Calculated properties

Within PET-OMat-S+D3(BJ) (machine-learned potential), monoclinic Cd₄SSe₂Te in Pm is found to have an isotropic shear modulus μ (Hill approximation) of 13.56 GPa and a modulus of elasticity (Hill average) of 37.23 GPa.

InGaSeTe in P-6m2 was studied in PBE+D3 (remark: doubtful), where its isotropic shear modulus μ (Hill approximation) equals 14.32 GPa, its modulus of elasticity (Hill average) equals 36.51 GPa, its elastic tensor component C11 equals 63.10 GPa, its elastic tensor component C12 equals 19.11 GPa, its elastic tensor component C13 equals 11.54 GPa and its elastic tensor component C33 equals 40.31 GPa.

orthorhombic K₂MgO₂ in Immm was studied in PBE, where its isotropic shear modulus μ (Hill approximation) equals 14.95 GPa, its modulus of elasticity (Hill average) equals 39.97 GPa, its ν_H equals 0.337, its aggregate compressional wave velocity V_P equals 5.062 km/s and its shear sound speed (polycrystalline) equals 2.513 km/s.

AlGa2PAs2 in Imm2 was studied in PET-OMAD-S (machine-learned potential), where its isotropic shear modulus μ (Hill approximation) equals 38.39 GPa, its modulus of elasticity (Hill average) equals 97.35 GPa, its ν_H equals 0.268, its empirical-model Hv equals 5.797 GPa, its aggregate compressional wave velocity V_P equals 5.251 km/s and its shear sound speed (polycrystalline) equals 2.957 km/s.

monoclinic MnZn₅O₆ in Cm was studied in rigid-ion Morse (force field) (remark: not the ground state), where its isotropic shear modulus μ (Hill approximation) equals 34.16 GPa, its modulus of elasticity (Hill average) equals 94.60 GPa, its ν_H equals 0.385, its aggregate compressional wave velocity V_P equals 5.745 km/s, its shear sound speed (polycrystalline) equals 2.486 km/s and its Debye temperature from elastic constants equals 365.6 K.

Within PET-OMat-S (machine-learned potential), cubic Pr₂V₂O₇ in Fd-3m is found to have an isotropic shear modulus μ (Hill approximation) of 74.24 GPa, a modulus of elasticity (Hill average) of 194.9 GPa, an elastic tensor component C11 of 278.9 GPa, an elastic tensor component C12 of 120.6 GPa, an elastic tensor component C44 of 71.13 GPa and a ν_H of 0.313.

monoclinic B₃P₂As in Cm was studied in MACE-MPA-0 (machine-learned potential), where its isotropic shear modulus μ (Hill approximation) equals 96.15 GPa, its modulus of elasticity (Hill average) equals 240.6 GPa, its ν_H equals 0.251, its empirical-model Hv equals 14.52 GPa, its aggregate compressional wave velocity V_P equals 8.780 km/s and its shear sound speed (polycrystalline) equals 5.063 km/s.

Within PBE, trigonal GaYN₂ in P3m1 is found to have an isotropic shear modulus μ (Hill approximation) of 37.60 GPa, a modulus of elasticity (Hill average) of 102.0 GPa, an elastic tensor component C11 of 174.8 GPa, an elastic tensor component C12 of 82.81 GPa and an elastic tensor component C13 of 94.74 GPa.

Within PET-OMat-S (machine-learned potential), trigonal WMoN₂ in P-3m1 is found to have an isotropic shear modulus μ (Hill approximation) of 221.0 GPa, a modulus of elasticity (Hill average) of 548.2 GPa, an elastic tensor component C11 of 566.6 GPa, an elastic tensor component C12 of 225.6 GPa, an elastic tensor component C13 of 216.2 GPa and an elastic tensor component C33 of 732.6 GPa.

Within EAM (force field), 4H-silver (started as P63/mmc) is found to have an isotropic shear modulus μ (Hill approximation) of 36.59 GPa, a modulus of elasticity (Hill average) of 98.21 GPa, a total energy with respect to the face-centered cubic phase of 0.17 meV/atom, a ν_H of 0.342, an aggregate compressional wave velocity V_P of 3.816 km/s and a shear sound speed (polycrystalline) of 1.869 km/s. In the lab, Ag (Fm-3m) shows a shear modulus of 30.3 GPa (293 K, isotropic aggregate), a Young's modulus of 83 GPa (bulk reference value), a Poisson's ratio of 0.367 (293 K, isotropic aggregate) and a transverse speed of sound of 1.6 km/s (isotropic). In the lab, Ag (phase not stated) shows a longitudinal speed of sound of 3.65 km/s (bulk (plate) velocity).

Within MACE-MPA-0 (machine-learned potential), Au in Fm-3m is found to have an isotropic shear modulus μ (Hill approximation) of 19.48 GPa, a modulus of elasticity (Hill average) of 55.76 GPa, an elastic tensor component C11 of 151.0 GPa, an elastic tensor component C12 of 127.2 GPa and an elastic tensor component C44 of 27.16 GPa. Experimentally, it has a shear modulus of 27 GPa (polycrystal, pure, annealed), a Young's modulus of 78 GPa (293 K), a C11 of 186 GPa (fcc, single crystal, 298 K), a C12 of 157 GPa (fcc, single crystal, 298 K) and a C44 of 42.3 GPa.

Within r²SCAN, CdO in P42/mnm is found to have an isotropic shear modulus μ (Hill approximation) of 12.13 GPa, a modulus of elasticity (Hill average) of 34.83 GPa, an elastic tensor component C11 of 89.21 GPa, an elastic tensor component C12 of 82.45 GPa and an elastic tensor component C13 of 102.5 GPa.

Within GFN1-xTB (tight binding), cubic Al₄SbP₃ in P-43m (on the lattice of Al4AsP3) is found to have an isotropic shear modulus μ (Hill approximation) of 30.95 GPa, a modulus of elasticity (Hill average) of 82.25 GPa, an elastic tensor component C11 of 107.8 GPa, an elastic tensor component C12 of 66.06 GPa, an elastic tensor component C44 of 40.30 GPa and a ν_H of 0.329.

Within PET-OMat-S (machine-learned potential), orthorhombic Ti₂V₂Si₃Hf in Pmmm is found to have an isotropic shear modulus μ (Hill approximation) of 54.40 GPa, a modulus of elasticity (Hill average) of 145.2 GPa, a ν_H of 0.335, an aggregate compressional wave velocity V_P of 5.840 km/s, a shear sound speed (polycrystalline) of 2.911 km/s and a Debye temperature from elastic constants of 395.3 K.

cubic Zn₂C in Fm-3m was studied in PBEsol, where its isotropic shear modulus μ (Hill approximation) equals 84.87 GPa, its modulus of elasticity (Hill average) equals 214.4 GPa, its elastic tensor component C11 equals 314.8 GPa, its elastic tensor component C12 equals 68.91 GPa, its elastic tensor component C44 equals 65.98 GPa and its ν_H equals 0.263.

Within PET-OMAD-S (machine-learned potential), hexagonal CdAs in P6₃/mmc is found to have an isotropic shear modulus μ (Hill approximation) of 12.69 GPa, a modulus of elasticity (Hill average) of 35.86 GPa and an E − E(Pbca) of 207.7 meV/atom.